## Ta5Ga3 in I4/mcm, (101) surface, 11.3 Å film
HSE results
DOS near E<sub>F</sub> (about ±0.2 eV): 0.559 states/eV per atom

## BaCu<sub>2</sub>Se<sub>2</sub> in Pnma, orthorhombic, (001) slab, 10.6 Å film
HSE results
conduction band minimum below the vacuum level: 1.85 eV

## CsPbSb in Cmc21
AM05 results
calculated bandgap energy: 0.47 eV

## NiAgCu2In2 in P3m1, Cd substituting for Ag, 1 in 6
r²SCAN results
DOS near E<sub>F</sub> (about ±0.4 eV): 0.322 states/eV per atom

## ordered In<sub>0.6</sub>Al<sub>0.4</sub>N in R-3m, rhombohedral, V<sub>In</sub> (q = 0) defect (site 2 of 2), 40-atom cell, from the pure elements
GGA-PBEsol results
remark: doubtful
E<sub>f</sub>: 3.95 eV

## NaSnF<sub>2</sub>Cl in P2<sub>1</sub>/m, monoclinic, (110) slab, 10.0 Å film
HSE results
calculated direct gap E<sub>g</sub>,dir: 4.783 eV

## Zr<sub>3</sub>CoAl<sub>3</sub>Sn<sub>2</sub> in P-62m, hexagonal
r²SCAN results
total magnetic moment per atom: 0.17 μB/atom

## Mg<sub>2</sub>Cr<sub>2</sub>O<sub>7</sub> in C2/m, monoclinic
LDA results
calculated bandgap energy: 0.40 eV

## Ta<sub>2</sub>W<sub>3</sub>Si<sub>10</sub> in C2/m, monoclinic, (100) slab, 12.5 Å film
LDA results
work function: 4.81 eV

## clinopyroxene magnesium metagermanate, Ca<sub>Mg</sub> defect (site 2 of 2), 1 in 8
HSE03 results
calculated largest E<sub>g</sub> near the Fermi energy: 4.360 eV
calculated HOMO-LUMO energy gap ΔE<sub>HL</sub>: 4.360 eV
observed: undoped MgGeO3 (Pbca): optical gap 5.68 eV (polycrystal, 295 K, diffuse reflectance)

## Si<sub>2</sub>CGe in Cm, monoclinic, (010) slab, 8.3 Å film
r²SCAN results
mean nearest-neighbour distance: 1.899 Å
vertical distance between the film's topmost and bottommost nuclei: 7.110 Å
shortest interatomic distance d<sub>min</sub>: 1.776 Å

## YSc<sub>2</sub>Pd<sub>4</sub>In in R-3m, rhombohedral
MS-PBEl results
remark: doubtful: it includes the strain energy of another functional's geometry
ΔH<sub>f</sub>: -0.87 eV per atom

## MgNb2Ir3 in P4/mmm
OFR2 results
remark: doubtful: it includes the strain energy of another functional's geometry
ΔH<sub>f</sub>: -0.51 eV per atom

## Ca<sub>4</sub>Au<sub>3</sub>Sb in I4/mmm, tetragonal, Pt<sub>Au</sub> defect (14-fold site), 1 in 12
GGA-PBEsol results
remark: doubtful
DOS near E<sub>F</sub> (about ±0.4 eV): 0.461 states/eV per atom

## AuIn2 in Fm-3m, Ag substituting for In, 1 in 16
BEEF-vdW results
remark: doubtful
energy of substitution: 0.34 eV

## YAgSnTe<sub>3</sub> in P2<sub>1</sub>/m, monoclinic
PET-OMAD-S (machine-learned potential) results
ΔH<sub>f</sub>: -0.67 eV per atom

## CsKPdH<sub>6</sub> in F-43m, cubic
LAK results
ΔH<sub>f</sub>: -0.27 eV per atom

## indium niobate (InNbO<sub>4</sub>) in Pnc2, orthorhombic, Nb<sub>i</sub> (q = 0) defect, 24-atom cell
r²SCAN results
calculated largest E<sub>g</sub> near the Fermi energy: 1.747 eV
calculated HOMO-LUMO energy gap ΔE<sub>HL</sub>: 0.283 eV

## NbPdSi in P-62m, (10-10) surface, 3.7 Å film
mBEEF results
remark: doubtful: it includes the strain energy of another functional's geometry
E<sub>surf</sub>: 2.06 J/m^2

## ordered Hf<sub>0.5</sub>Zr<sub>0.5</sub>B<sub>2</sub> in P6/mmm, hexagonal, Na<sub>Zr</sub> defect, 1 in 4
HSEsol+SOC results
DOS near E<sub>F</sub> (about ±0.4 eV): 0.117 states/eV per atom

## HfNb2VC4 in I4/mmm, neutral Nb-on-Hf antisite, 32-atom cell
r²SCAN results
mean outward NN displacement Δr around the defect: -0.017 Å
maximum host-atom displacement: 0.024 Å

## Pd3PtSn8 in Pm-3m
r²SCAN-L results
remark: doubtful
DOS near E<sub>F</sub> (about ±0.4 eV): 0.407 states/eV per atom

## TiCo2Ge in Fm-3m, (110) surface, 8.2 Å film
SevenNet-l3i5 (machine-learned potential) results
E<sub>surf</sub>: 1.57 J/m^2

## tin disulfide (SnS<sub>2</sub>) in P4<sub>2</sub>/nmc, tetragonal
rVV10 results
bulk modulus: 31 GPa
observed: SnS2 (berndtite, P-3m1): bulk modulus 29 GPa (single crystal, isothermal, linear P-V fit to 5 GPa, static compression)

## trigonal lutetium trihydride, V<sub>H</sub> (q = 0) defect (next to 6 H and 3 Lu), 24-atom cell
OFR2 results
remark: doubtful
total spin magnetic moment of the cell: 0.125 μB
largest single-site spin moment (m<sub>max</sub>): 0.020 μB

## La3Al3Ga in Imm2
GGA-PBEsol results
V/N: 26.4 Å³/atom

## Al<sub>3</sub>Ga<sub>2</sub>N<sub>3</sub>As<sub>2</sub> in C2, monoclinic
PET-MAD-S 1.6 (machine-learned potential) results
bulk modulus: 127 GPa

## Ba2PtNi in R3m, (11-20) surface, 8.6 Å film
HSE results
DOS near E<sub>F</sub> (about ±0.2 eV): 0.638 states/eV per atom
spin polarization near E<sub>F</sub>: 7.76 %
largest single-site spin moment (m<sub>max</sub>): 0.936 μB

## Y5AuTe4 (001) in I4/m, film thickness 9.1 Å
HSEsol results
DOS near E<sub>F</sub> (about ±0.2 eV): 0.493 states/eV per atom

## Sr<sub>3</sub>PdSn<sub>3</sub>Bi<sub>2</sub> in P-62m, hexagonal, (10-10) slab, 7.1 Å film
r²SCAN+SOC results
work function: 2.64 eV

## A15 trimolybdenum silicide, Nb<sub>Si</sub> defect, 1 in 8
BEEF-vdW results
remark: doubtful: it includes the strain energy of another functional's geometry
energy of substitution: 2.05 eV

## rutile molybdenum dioxide in P4<sub>2</sub>/mnm, tetragonal
HSE results
DOS near E<sub>F</sub> (about ±0.4 eV): 0.099 states/eV per atom
spin polarization near E<sub>F</sub>: 100 %
largest single-site spin moment (m<sub>max</sub>): 1.892 μB